Within PET-OMAD-S (machine-learned potential), PbCdSnS$_3$ (P3m1) (remark: without LO-TO splitting) is found to have a highest phonon wavenumber at q = 0 (without LO–TO splitting) of 258 1/cm. Within PBEsol, Pb$_3$Se$_4$ (Pbam) (remark: doubtful: it relaxed to a cell whose proportions differ from the given one's by over 8%) is found to have a formation energy of -0.32 eV atom⁻¹. InGaBP$_3$ (P3m1) was studied in PET-OMat-S+D3(BJ) (machine-learned potential), where its formation energy equals -0.02 eV atom⁻¹. Within PBEsol+DMFT, NiAl (nickel monoaluminide) (P6/mmm) is found to have a maximum PM-phase persistent d-shell moment of 0.051 μ_B, a maximum equal-time d-shell moment of 0.972 μ_B and a quasiparticle mass enhancement factor m*/m$_b$ of 1.170. Within AM05, LiAlSnPbO6 (R3) is found to have a formation energy of -1.75 eV atom⁻¹. Within MACE-MPA-0 (machine-learned potential), Mg$_2$Pb$_3$S$_5$ (R$\bar{3}$m) (under uniaxial strain of +2% in the [1$\bar{1}$00] direction) (remark: without LO-TO splitting) is found to have a highest phonon wavenumber at q = 0 (without LO–TO splitting) of 324 1/cm. Within PBEsol, MgCuAl (Imma) is found to have a mean atomic volume of 15.5 Å³ per atom. Mg2ZrTiO6 (C2/m) was studied in HSE06+BSE, where its real part of the complex refractive index at 589 nm with excitonic effects equals 2.274. Within LDA, MgSnO3 (P21/m) (-2.4% uniaxial strain along [010]) is found to have a lowest optical-branch frequency at the BZ center (negative for an imaginary mode) of 94.74 1/cm. HfAuCu4 (F-43m) was studied in r²SCAN+SOC, where its mean atomic volume equals 13.6 Å³ per atom. Within PBEsol, FrRbCuAgTe$_2$ (C2/m) is found to have a mean atomic volume of 33.4 Å³ per atom. K$_3$Sc$_3$Se$_2$STe$_3$ (Cm) (+1.6% strain along [100], no Poisson relaxation) was studied in PBEsol, where its calculated energy gap equals 0.71 eV. BeAu$_2$ (I4/mmm) was studied in LAK, where its density of states N(E) averaged over approximately E$_F$ ± 0.2 eV equals 0.257 states/eV per atom and its average Fermi velocity equals 10.76 10⁵ m/s. Within PET-OMat-S (machine-learned potential), Ti$_3$CuRh$_2$ (P4/mmm) is found to have a maximum zone-centre vibrational frequency of the computational cell of 247.6 1/cm. MoVS$_3$Se (P3m1) was studied in r²SCAN+D3(BJ) (remark: without LO-TO splitting), where its highest phonon wavenumber at q = 0 (without LO–TO splitting) equals 441 1/cm. NaYLuF$_7$ (Amm2) was studied in r2SCAN, where its calculated energy gap equals 6.15 eV. ZrAgGa$_2$ (P4/mmm) was studied in r2SCAN, where its density of states N(E) averaged over approximately E$_F$ ± 0.2 eV equals 0.330 states/eV per atom. Within HISS+SOC, TaCo$_4$Al$_5$ (P4/mmm) is found to have a calculated energy gap of 0.00 eV. PdIn$_2$ (Fm$\bar{3}$m) was studied in HISS (remark: without LO-TO splitting), where its highest phonon wavenumber at q = 0 (without LO–TO splitting) equals 153 1/cm. Within r²SCAN+SOC, AuCuIn$_2$O$_4$ (P$\bar{6}$m2) (at 4 GPa) is found to have a mean atomic volume of 13.8 Å³ per atom. ordered InSb$_{0.25}$P$_{0.75}$ (Pm$\bar{3}$m) was studied in GFN1-xTB (tight binding), where its G$_H$ equals 42.39 GPa, its Hill-averaged Young's modulus equals 112.5 GPa, its C11 equals 295.8 GPa, its C12 equals 15.41 GPa, its C44 equals 13.23 GPa and its Poisson's ratio (Voigt–Reuss–Hill average) equals 0.328. In experiments on WOCl4 (I4), the volume is 23.94 Å³/atom (diffraction). Within LDA, WOCl$_4$ (tungsten tetrachloride oxide) (I4) is found to have a mean atomic volume of 21.1 Å³ per atom. Fe5S4 (I4/m) was studied in r2SCAN, where its density of states N(E) averaged over approximately E$_F$ ± 0.4 eV equals 0.594 states/eV per atom, its spin polarization near E$_F$ equals -34.24 %, its maximum zone-centre vibrational frequency of the computational cell equals 318.4 1/cm and its largest on-site spin moment equals 3.293 μ_B. Within r²SCAN+rVV10, V4Ir (C2/m) is found to have a formation energy of -0.36 eV atom⁻¹. Within DSH, TlAlS2 (I-4m2) (on the lattice of KAlS2) is found to have a calculated minimum direct band gap of 3.145 eV. CdBi2SiN4 (I-42m) (at 10 GPa) was studied in LDA, where its density of states N(E) averaged over approximately E$_F$ ± 0.2 eV equals 0.105 states/eV per atom. Ta$_2$Pt (I4/mmm) was studied in AM05, where its formation energy equals -0.43 eV atom⁻¹. CaTlAlS$_4$ (Cmcm) was studied in PBEsol, where its Debye temperature Θ$_D$ from the average sound velocity equals 217.1 K. Au$_2$ZnIn$_2$Se$_4$S (Cm) was studied in HSE12s+SOC, where its CBM effective mass equals 0.07 m₀. ScCu$_4$Al (F$\bar{4}$3m) was studied in r2SCAN, where its lowest optical-branch frequency at the BZ center (negative for an imaginary mode) equals 95.57 1/cm. Ba$_2$YAlO$_5$ (Imma) was studied in LDA (remark: doubtful), where its hole effective mass (harmonic mean over directions) equals 0.794 m₀. PbSiGe$_6$ (I$\bar{4}$) (+1% (001) biaxial strain) was studied in PBEsol, where its density of states N(E) averaged over approximately E$_F$ ± 0.2 eV equals 0.036 states/eV per atom, its elastic strain energy equals 1.621 meV atom⁻¹ and its mean in-plane stress (negative in compression) equals 1.029 GPa.